First-principles data

| compound | space group | functional | remark | B/G | vl [km/s] | S-wave velocity VS [km/s] | average sound velocity [km/s] | Debye characteristic temperature [K] | lower limit of lattice thermal conductivity [W/m-K] | measured |
|---|---|---|---|---|---|---|---|---|---|---|
| orthorhombic CaSi2B2O8 | Pnma | r²SCAN | - | 1.61 | 8.23 | 4.80 | 5.32 | 724 | 2.1 | mean speed of sound 5.307 km/s (measured elastic constants), Debye temperature 723 K (single crystal, from elastic constants, mean sound speed from measured single-crystal elastic constants) |
| rhombohedral CaZn3(CO3)4 | R32 | r²SCAN | - | 3.54 | 6.60 | 2.99 | 3.37 | 462 | 1.5 | - |
| tetragonal NbV3Ru4 | P4/mmm | r²SCAN | metallic, and in good metals electrons carry most of the heat | 2.60 | 6.29 | 3.17 | 3.55 | 439 | 1.2 | - |
| orthorhombic Fe14CoSi | Cmmm | r²SCAN | metallic, and in good metals electrons carry most of the heat | 2.34 | 5.98 | 3.12 | 3.49 | 459 | 1.3 | - |
| cubic Pr5Ru3Al2 | I2_13 | r²SCAN | metallic, and in good metals electrons carry most of the heat | 2.49 | 4.05 | 2.07 | 2.32 | 238 | 0.54 | - |
| tetragonal Hf3Pd4Sb4 | I-42m | r²SCAN | - | 2.48 | 4.28 | 2.19 | 2.46 | 258 | 0.60 | - |
| orthorhombic Ba2MgAs2 | Ibam | r2SCAN+rVV10 | - | 2.18 | 3.77 | 2.01 | 2.24 | 211 | 0.43 | - |
| cubic Co5RhS8 | F-43m | r²SCAN | - | 1.96 | 6.10 | 3.36 | 3.75 | 451 | 1.2 | - |
| tetragonal ordered YIn0.75Al0.25 | P4/mmm | r²SCAN | metallic, and in good metals electrons carry most of the heat | 2.29 | 4.12 | 2.16 | 2.42 | 244 | 0.54 | - |
| orthorhombic CuScTiS4 | Imma | r²SCAN | - | 2.27 | 6.30 | 3.32 | 3.71 | 415 | 1.0 | - |
| SrAgGe2O6 | C2/c | r²SCAN | - | 3.60 | 4.80 | 2.16 | 2.44 | 293 | 0.82 | - |
| cubic Sr12Bi4PN3 | Im-3m | r2SCAN+rVV10 | - | 1.24 | 4.14 | 2.58 | 2.84 | 271 | 0.53 | - |
| monoclinic Sr2RuGa2 | C2/m | r²SCAN | metallic, and in good metals electrons carry most of the heat | 1.87 | 3.52 | 1.97 | 2.19 | 221 | 0.47 | - |
| orthorhombic SrLaZn10 | Pmmm | r²SCAN | metallic, and in good metals electrons carry most of the heat | 1.80 | 4.32 | 2.44 | 2.71 | 308 | 0.74 | - |
| orthorhombic Ca2CuRhN2 | Pmmm | r²SCAN | metallic, and in good metals electrons carry most of the heat | 2.08 | 6.10 | 3.30 | 3.69 | 438 | 1.1 | - |
| cubic ordered Mg0.75Zn0.25O | P-43m | r²SCAN | - | 2.71 | 7.42 | 3.69 | 4.14 | 541 | 1.6 | - |